Ga2SeS [R3m], neutral Se-on-Ga antisite (next to 1 Ga and 3 Se), 28-atom cell; r2SCAN; calculated largest eigenvalue gap in the neighborhood of the Fermi level: 0.564 eV; calculated energy gap between occupied and unoccupied states: 0.368 eV
HgZn2Se3 [Cc]; HSE06; calculated largest eigenvalue gap in the neighborhood of the Fermi level: 1.356 eV; calculated energy gap between occupied and unoccupied states: 1.356 eV
rhombohedral LaGaO3 [R-3c], As substituting for Ga, 1 in 6; DSH; calculated largest eigenvalue gap in the neighborhood of the Fermi level: 3.640 eV; calculated energy gap between occupied and unoccupied states: 3.640 eV [experimental value: undoped LaGaO3 (Pnma): band gap 4.4 eV]
In2GaPAs2 [P3m1]; r2SCAN50; calculated largest eigenvalue gap in the neighborhood of the Fermi level: 2.851 eV; calculated energy gap between occupied and unoccupied states: 2.851 eV
CuFeCl3Br [P1], neutral Vac_Cl (site 3 of 3), 24-atom simulation cell; HSE06 (remark: doubtful); calculated largest eigenvalue gap in the neighborhood of the Fermi level: 1.395 eV
ilmenite ZnSnO3, Rh_Zn, substituted fraction x = 1/8; optB88-vdW+U (remark: doubtful: a missing or small moment may come from starting with too little spin, or none); calculated largest eigenvalue gap in the neighborhood of the Fermi level: 1.151 eV; calculated energy gap between occupied and unoccupied states: 0.000 eV [experimental value: undoped ZnSnO3 (R-3): band gap 3.7 eV (powder, optical absorption)]
orthorhombic SiS2 [Ibam]; B3LYP; calculated largest eigenvalue gap in the neighborhood of the Fermi level: 4.210 eV; calculated energy gap between occupied and unoccupied states: 4.210 eV
Ga7N3As4 [R3], S_N, substituted fraction x = 1/6; mBEEF; calculated largest eigenvalue gap in the neighborhood of the Fermi level: 0.542 eV; calculated energy gap between occupied and unoccupied states: 0.000 eV
CuSiO3 [Pmma], Sn_Si, dopant: Sn, 25%; GW (G0W0@HSE06) (remark: not the ground state; doubtful: the step to a band edge, which was taken from another method's bands, may not hold here); calculated largest eigenvalue gap in the neighborhood of the Fermi level: 4.579 eV; calculated energy gap between occupied and unoccupied states: 4.579 eV [experimental value: undoped CuSiO3 (dehydrated dioptase, R-3): band gap 3.52 eV (powder, 300 K, UV-VIS reflectance)]
Ga2Al2NP3 [P1], neutral Vac_Ga (next to 4 P), 32-atom simulation cell; r2SCAN+D3(BJ); calculated largest eigenvalue gap in the neighborhood of the Fermi level: 0.293 eV; calculated energy gap between occupied and unoccupied states: 0.000 eV
BaCu2O2 [I41/amd], Co substituting for Cu, 1 in 12; HSE06; calculated largest eigenvalue gap in the neighborhood of the Fermi level: 1.802 eV; calculated energy gap between occupied and unoccupied states: 1.802 eV; net spin magnetization integrated over the cell: 2 Bohr magnetons; max. atomic spin moment ms: 1.997 Bohr magnetons
Hf3S2Se2Te2 [C2], neutral Vac_Hf (site 1 of 3), 27-atom simulation cell; HSE06+D3(BJ) (remark: doubtful: the cell, or its vacuum, may be too small for this result); calculated largest eigenvalue gap in the neighborhood of the Fermi level: 1.002 eV; calculated energy gap between occupied and unoccupied states: 0.000 eV
w-BN [P6_3mc], In_B, substituted fraction x = 1/36; HSEsol (remark: doubtful: the cell isn't fully relaxed); calculated largest eigenvalue gap in the neighborhood of the Fermi level: 6.173 eV; calculated energy gap between occupied and unoccupied states: 6.173 eV [experimental value: undoped BN (hexagonal, P63/mmc): band gap 6.0 eV]
BaMgBiF [P4/nmm], Cl substituting for F, 1 in 8; r2SCAN+D3(BJ); calculated largest eigenvalue gap in the neighborhood of the Fermi level: 1.379 eV; calculated energy gap between occupied and unoccupied states: 1.379 eV [experimental value: undoped BaMgBiF (LaOAgS-type (1111) tetragonal, P4/nmm): band gap 0.9 eV (powder, diffuse reflectance)]
K4Ag2SbBi [Amm2], neutral Bi_Sb, 32-atom simulation cell; DD-PBE0; calculated largest eigenvalue gap in the neighborhood of the Fermi level: 1.680 eV; calculated energy gap between occupied and unoccupied states: 1.680 eV
Zn7Se6Te [Imm2], neutral Zn vacancy (site 4 of 4), 28-atom cell; rev-vdW-DF2; calculated largest eigenvalue gap in the neighborhood of the Fermi level: 1.132 eV; calculated energy gap between occupied and unoccupied states: 0.000 eV